Calculated properties

Formula, Space group, measured, Method, Energy of formation [eV per atom]
sulvanite Cu₃NbSe₄, -, -, BLYP, -0.58
GdRh₂, Fd3̄m, "formation enthalpy = -196 kJ/mol (give or take 0.017, by direct synthesis calorimetry)", r²SCAN+D3, -0.75
CeIn3, Pm-3m, "formation enthalpy = -47.88 kcal/mol (AuCu3 type, 298 K, DTA)", rev-vdW-DF2, -0.42
TlHgCl₃, Pnma, -, HSEsol, -0.88
cubic NiO, -, "formation enthalpy = -240 kJ/mol, or -1.24 eV/atom (cubic, 298 K)", PBEsol, -0.64
Ruddlesden-Popper Sr2TiO4, I4/mmm, "formation enthalpy = -2287.8 kJ/mol (tetragonal, 298 K)", revTPSS, -3.13
LaRh, Cmcm, "formation enthalpy = -113 kJ/mol (298 K, high temperature calorimetry)", "MACE-MPA-0 (a learned potential that was trained on PBE), at its own relaxed structure and not DFT's", -0.76
hexagonal MgB₂, -, formation enthalpy = -13.3 kcal/mol (298 K), B3LYP, -0.18